Simulation summary

Calculations on rhombohedral Pt<sub>4</sub>Cu<sub>3</sub>Sn (R-3m) with a learned potential, quasi-harmonic to first order, on a structure that the potential relaxed and DFT didn't yield a thermal expansion coefficient along the c axis at 300 K from a machine-learned potential of 12.6 ×10⁻⁶ K⁻¹. Calculations on monoclinic BiMnO<sub>3</sub> (bismuth manganese trioxide) (C2/c) (temperature: 300) with Boltzmann equation in PET-OMat, on a structure that the potential relaxed and DFT didn't yield an isotropic average of the lattice thermal conductivity κ<sub>l</sub> at 300 K from MLP-based BTE calculations of 1.66 W/(m·K), a highest principal lattice thermal conductivity at 300 K from the Peierls–Boltzmann equation with a machine-learned force field of 2.14 W/(m·K), a phonon thermal conductivity κ<sub>ph</sub> in the direction where it is lowest, from the Boltzmann equation with an ML potential at 300 K of 1.36 W/(m·K), a lattice thermal conductivity anisotropy ratio κ<sub>max</sub>/κ<sub>min</sub> at 300 K (BTE, machine-learned potential) of 1.57, a mean lattice contribution to the thermal conductivity at 300 K with all elements monoisotopic (Boltzmann equation, machine-learnt potential) of 1.66 W/(m·K) and a phonon ⟨Γ/ω⟩ at 300 K (MLIP, BTE) of 5.87 %. Calculations on tetragonal AgCu<sub>2</sub>TaTe<sub>4</sub> (P-42m) (temperature: 600, bands: hse06, carriers: electrons, doping: 19) with strained cells' levels (r2SCAN, without spin-orbit coupling) yield a deformation potential Ξ of the conduction band of 1.9 eV. With r2SCAN, we obtain for rhombohedral Sr<sub>8</sub>MnGe (R3m) (wavelength: 555, thickness: 10) an a* value of 0.00, a CIELAB b* of 9, a C* value in CIELAB colour space of 9, an α<sub>sol</sub> (flat surface) of 46 %, a visible light transmittance of a film 10 nm thick of 55 % and a width of the hyperbolic energy window of 0.00 eV. In experiments on BiTaO4 (P-1), the band gap is 2.77 eV (powder, UV-visible diffuse reflectance). In experiments on BiTaO4 (phase not stated), the density is 9.149 g/cm³ (from XRD lattice parameters). In experiments on BiTaO4 (P-1), the band gap is 3.06 eV (powder, UV-vis diffuse reflectance). Calculations on BiTaO4 (Pnna) with HSE06 yield a calculated min. direct gap of 4.57 eV, a calculated E<sub>g</sub>^SOC of 4.26 eV, a mass per unit volume of 9.05 g cm⁻³ and a decomposition energy ΔE<sub>d</sub> (compound minus competing phases) of -34 meV per atom. Calculations on cubic Sr<sub>4</sub>SiAs<sub>4</sub> (P-43n) with HSE06 yield a calculated VBM–CBM gap of 1.73 eV. Calculations on the (0001) surface of GeSiN2 (P3m1) with r2SCAN+rVV10 (remark: may be polar) yield a surface energy of 0.27 J m⁻². Calculations on TlSe-type InGaSe2 (I4/mcm) (no spin) with r2SCAN yield a cell volume per atom of 25.8 Å³ per atom. With r2SCAN, we obtain for tetragonal NbMo<sub>2</sub> (I4/mmm) (spin-orbit: if heavy) a r2SCAN resistivity of a square wire of width 8 nm at 300 K, including any spin-orbit correction of 15.8 μΩ-cm. With HSE06, we obtain for orthorhombic BaCdTe<sub>2</sub> (Pnma) a calculated VBM–CBM gap of 1.96 eV. In experiments on BaCu2Se2 (Pnma), the band gap is 1.63 eV (diffuse reflectance). With DD-r2SCANH with spin-orbit coupling, we obtain for tetragonal BaCu<sub>2</sub>Se<sub>2</sub> (I4/mmm) a calculated VBM–CBM gap of 1.20 eV. With HSE06, we obtain for monoclinic TlCr<sub>3</sub>V<sub>2</sub>S<sub>8</sub> (Cm) a calculated min. direct gap of 1.79 eV. Calculations on monoclinic Li<sub>2</sub>Mg<sub>2</sub>GaAlN<sub>4</sub> (P2<sub>1</sub>) with r2SCAN+rVV10 yield a compression modulus of 116 GPa. With full matrix elements in PBEsol, on HSE06's bands, we obtain for 4H-carborundum a μ<sub>e</sub> from full e–ph matrix elements of 1200 cm²/(V s). With r2SCAN, we obtain for Si2As2O7 (P3) a calculated VBM–CBM gap of 5.08 eV. Calculations on orthorhombic KVWO<sub>6</sub> (Pnma) with r2SCAN yield a calculated min. direct gap of 3.24 eV.